r²SCAN run on φ-AgIn2 [I4/mcm], +1.5% uniaxial strain along [001] finished: density of states within about 0.2 eV of the Fermi level = 0.374 states/eV per atom
r²SCAN run on tetragonal ordered Hf0.5Zr0.5O2 [#115], +2.4% biaxial strain in the (001) plane finished: volume = 11.5 Å³/atom
SevenNet-l3i5 (machine-learned potential) run on tetragonal FeNi3 [#139] finished: volume = 11.0 Å³/atom; vs experimental value: FeNi3 (Pm-3m): volume 11.14 Å³/atom (diffraction)
rev-vdW-DF2 run on monoclinic arsenic monoselenide (AsSe) [#14] finished: volume = 26.0 Å³/atom; vs experimental value: volume 26.63 Å³/atom (diffraction)
HSE06 run on 3C-aluminum nitride finished: lattice constant a = 4.364 Å, density = 3.275 g/cm³, mean distance to the nearest neighbour = 1.890 Å, shortest distance from Al to its first shell of neighbours = 1.890 Å, longest distance from Al to its first shell of neighbours = 1.890 Å; vs experimental value: a = 4.38 Å (zincblende); AlN (P63mc): density 3.3 g/cm³ (ceramic, AlN > 97%)
PBEsol run on tetragonal Hf2GeAs3 [#115] finished: formation energy = -0.78 eV/atom
HSE06 run on CsNa2Au3Sb2 [R-3m] finished: theoretical smallest direct gap = 1.016 eV, median energy of the optical transitions = 2.934 eV
HSE06+D3 run on trigonal Sc2H2IBr3 [#156] finished: theoretical smallest direct gap = 3.174 eV
HSE06 run on orthorhombic PbCdSn2TeSe3 [#69] (remark: doubtful: it includes the strain energy of another functional's geometry) finished: formation energy = -0.44 eV/atom
PBEsol run on rhombohedral ordered Al0.5Ga1.5O3 [#146] finished: mean electron effective mass = 0.27 m_e
evGW@r2SCAN run on Ca2SnSe4 [Cmmm] finished: onset of strong absorption (10 per μm) = 3.182 eV, reflectance at 589 nm = 19.73 %, refractive index at 589 nm = 2.595, extinction coefficient at 589 nm = 0.084, refractive index at 193 nm = 2.987, extinction coefficient at 193 nm = 1.827
PBEsol run on W3Mo2 [Fmmm], +1.5% uniaxial strain along [001], other dimensions held finished: theoretical band gap = 0.00 eV
PBEsol run on monoclinic AgCu4NiSn2 [#6], +1% biaxial strain in the (010) plane finished: volume = 14.5 Å³/atom
rVV10 run on hexagonal SrPdSb [#194] (remark: doubtful: it includes the strain energy of another functional's geometry) finished: formation energy = -0.84 eV/atom
PBEsol run on Cs2LiNF6 [Fm-3m], at 3 GPa (remark: doubtful) finished: hole mass (harmonic mean over directions) = 4.528 m_e
PBEsol run on orthorhombic Ti4IrZn3 [#47] finished: density of states within about 0.2 eV of the Fermi level = 0.860 states/eV per atom, shear modulus (Hill average) = 40.45 GPa, Young's modulus (Hill average) = 111.0 GPa, Poisson's ratio (Hill average) = 0.373, longitudinal speed of sound in a polycrystal = 4.937 km/s, transverse speed of sound in a polycrystal = 2.224 km/s